Simulation summary

| crystal | symmetry | case | measured | functional | remark | result |
|---|---|---|---|---|---|---|
| LaIrSn$_{3}$ | I4mm, #107 | - | - | PBEsol | - | volume 24.7 Å³/atom |
| Mg3N2 | P63/mmc | - | Mg3N2 (Ia-3): refractive index = 2.3 (film, at 886 nm, spectroscopic ellipsometry) | r2SCAN+D3(BJ) | - | lowest optical phonon at the zone centre (negative if imaginary) 143.8 cm⁻¹; mean electronic relative permittivity 4.886; long-wavelength refractive index (mean over directions) 2.211 |
| HfTiMo$_{2}$ | P4/mmm, #123 | - | - | TPSS | - | volume 16.8 Å³/atom |
| Pd3Sn | Pmmn | - | Pd3Sn (Pm-3m): volume = 15.71 Å³/atom (diffraction) | r2SCAN-L | - | volume 16.4 Å³/atom |
| Ga2AsSb | P3m1 | +1.2% uniaxial strain along [11-20] | - | MACE-MPA-0 (machine-learned potential) | - | lowest optical phonon at the zone centre (negative if imaginary) 38.39 cm⁻¹ |
| Hf$_{2}$NbRh$_{6}$Zn$_{3}$ | Immm, #71 | - | - | MACE-MPA-0 (machine-learned potential) | without LO-TO splitting | highest zone-center phonon frequency 204 cm-1 |
| SnSi$_{7}$ | R3, #146 | (0001) in-plane biaxial strain of +3% | - | HSE06 | - | theoretical band gap 0.00 eV |
| RbScSe$_{2}$ | R$\bar{3}$m, #166 | - | - | vdW-DF3-opt1 | - | theoretical band gap 1.43 eV |